First-principles data

Formula; Space group; Method; Remark; Result; lab value
orthorhombic YGa; Cmcm; BEEF-vdW; -; "lattice constant a 4.357 Å; lattice parameter b 10.939 Å; c lattice constant 4.072 Å"; a = 4.302, b = 10.86, c = 4.073 Å (diffraction, on the paper's own axes)
cubic FeV2O4; Fd-3m; B3LYP; -; lattice constant a 8.547 Å; a = 8.454 Å (cubic spinel, 298 K)
Eu2W3O12; C2/c; revPBE; -; "lattice constant a 7.912 Å; lattice parameter b 11.876 Å; c lattice constant 11.772 Å; β angle 110.15 deg"; -
calcite-type manganese carbonate; -; HSE06+D3; D3 may have made this false; "lattice constant a 4.754 Å; c lattice constant 15.512 Å"; a = 4.768, c = 15.635 Å (rhodochrosite, single crystal, X-ray diffraction)
α-scandium; -; DFT (LDA); -; "lattice constant a 3.231 Å; c lattice constant 4.984 Å"; a = 3.31 Å (hexagonal)
hexagonal yttrium manganite; P6_3cm; B3LYP; -; "lattice constant a 6.179 Å; c lattice constant 11.469 Å"; a = 6.139, c = 11.426 Å (single crystal, powder X-ray diffraction of ground crystal)
portlandite calcium hydroxide; -; PBE+D3; -; "lattice constant a 3.587 Å; c lattice constant 4.774 Å"; a = 3.592, c = 4.906 Å (Cd(OH)2 type, 293 K, neutron diffraction)
CsSbSe2; P21/c; B3LYP; -; "lattice constant a 8.752 Å; lattice parameter b 10.596 Å; c lattice constant 7.529 Å; β angle 99.18 deg"; -
orthorhombic TlTaS3; Pnma; r2SCAN+D4; -; "lattice constant a 9.254 Å; lattice parameter b 3.509 Å; c lattice constant 14.336 Å"; a = 9.228, b = 3.503, c = 14.209 Å (diffraction, on the paper's own axes)
titanite-type CaSi2O5; C2/c; LAK; -; "lattice constant a 6.378 Å; lattice parameter b 8.421 Å; c lattice constant 6.564 Å; β angle 113.36 deg"; a = 6.342 Å (single crystal, single-crystal X-ray diffraction at room pressure, on the paper's own axes)
α-ThC2; C2/c; vdW-DF2; -; "lattice constant a 6.917 Å; lattice parameter b 4.333 Å; c lattice constant 6.942 Å; β angle 103.17 deg"; a = 6.691, b = 4.231, c = 6.744 Å (monoclinic C2/c, powder, on the paper's own axes)
Ba4Ge3S9Cl2; P63; r2SCAN0; -; "lattice constant a 9.874 Å; c lattice constant 12.141 Å"; a = 9.82, c = 12.054 Å (hexagonal)
orthorhombic SrPbO3; Pnma; vdW-DF3-opt2; -; "lattice constant a 6.065 Å; lattice parameter b 8.386 Å; c lattice constant 5.895 Å"; a = 5.954 Å (powder, diffraction, on the paper's own axes)
orthorhombic chromium(III) oxychloride (CrOCl); Pmmn; revPBE+D3; -; "lattice constant a 3.168 Å; lattice parameter b 3.868 Å; c lattice constant 7.698 Å"; a = 3.179 Å (on the paper's own axes)
gadolinium orthoferrite (GdFeO3); -; r2SCAN+D4; -; "lattice constant a 5.605 Å; lattice parameter b 7.640 Å; c lattice constant 5.321 Å"; a = 5.609, b = 7.669, c = 5.349 Å (diffraction, on the paper's own axes)
monoclinic Li2In2SiSe6; Cc; revPBE+D3; -; "lattice constant a 12.503 Å; lattice parameter b 7.144 Å; c lattice constant 12.493 Å; β angle 110.58 deg"; a = 12.621, b = 7.379, c = 12.58 Å (single crystal, 296 K, single-crystal diffraction, on the paper's own axes)
thio-LISICON Li4GeS4; -; PBE+D3; -; "lattice constant a 13.858 Å; lattice parameter b 7.610 Å; c lattice constant 6.050 Å"; a = 14.034, b = 7.755, c = 6.15 Å (diffraction, on the paper's own axes)
rutile chromium dioxide; P4_2/mnm; DFT (r2SCAN); -; lattice constant a 4.405 Å; a = 4.41 Å
α-bismuth tantalate; -; SCAN; -; "lattice constant a 5.661 Å; lattice parameter b 11.731 Å; c lattice constant 4.977 Å"; a = 5.638, b = 11.773, c = 4.961 Å (diffraction, on the paper's own axes)
alpha-manganese molybdate; C2/m; DFT (r2SCAN); -; "lattice constant a 10.479 Å; lattice parameter b 9.472 Å; c lattice constant 7.146 Å; β angle 106.75 deg"; a = 10.469, b = 9.516, c = 7.143 Å (single crystal, single-crystal X-ray diffraction, on the paper's own axes)
tetragonal tin(IV) fluoride (SnF4); I4/mmm; hybrid DFT (HSE06); -; "lattice constant a 4.093 Å; c lattice constant 8.372 Å"; a = 4.048, c = 7.93 Å (SnF4 type)
monoclinic In4(P2S6)3; P2_1/c; hybrid DFT (HSE06); -; "lattice constant a 7.598 Å; lattice parameter b 10.601 Å; c lattice constant 18.392 Å; β angle 105.82 deg"; -
tetragonal barium titanate; -; optB88-vdW; -; "lattice constant a 3.988 Å; c lattice constant 4.105 Å"; a = 3.994, c = 4.038 Å (tetragonal, phase stable 263-397 K)
triclinic thallium antimony sulfide; -; vdW-DF3-opt2; -; "lattice constant a 6.115 Å; lattice parameter b 6.418 Å; c lattice constant 11.808 Å; unit-cell parameter α 103.01 deg; β angle 97.18 deg; unit-cell parameter γ 105.39 deg"; a = 6.123, b = 6.293, c = 11.838 Å (on the paper's own axes)
NdPt2; Fd-3m; MS2; -; lattice constant a 7.678 Å; a = 7.694 Å (diffraction)
epsilon-iron monosilicide; P2_13; r2SCANh; -; lattice constant a 4.464 Å; a = 4.49 Å (cubic)
orthorhombic sodium ditungstate (Na2W2O7); Cmce; HSE06+D3; D3 may have made this false; "lattice constant a 7.176 Å; lattice parameter b 11.751 Å; c lattice constant 14.572 Å"; a = 7.216, b = 11.899, c = 14.716 Å (diffraction, on the paper's own axes)
triclinic K2Mn(SO4)2·2H2O; P-1; revPBE+D3; D3 may have made this false; "lattice constant a 6.587 Å; lattice parameter b 7.360 Å; c lattice constant 10.742 Å; unit-cell parameter α 72.72 deg; β angle 74.29 deg; unit-cell parameter γ 69.95 deg"; -
tetragonal nickel tantalate (NiTa2O6); P4_2/mnm; DFT-PBEsol; -; "lattice constant a 4.726 Å; c lattice constant 9.006 Å"; a = 4.7, c = 9.1 Å (trirutile)
tetragonal Y2Fe14B; P4_2/mnm; DFT (LDA); -; "lattice constant a 8.248 Å; c lattice constant 11.453 Å"; a = 8.732, c = 11.946 Å (tetragonal, single crystal)
monoclinic Li2WO3(TeO3); P2_1/c; rev-vdW-DF2; -; "lattice constant a 5.382 Å; lattice parameter b 13.005 Å; c lattice constant 8.519 Å; β angle 125.21 deg"; -
wolframite nickel tungstate; -; revPBE+D3; D3 may have made this false; "lattice constant a 4.579 Å; lattice parameter b 5.693 Å; c lattice constant 4.931 Å; β angle 89.83 deg"; a = 4.599, b = 5.664, c = 4.91 Å (powder X-ray diffraction, on the paper's own axes)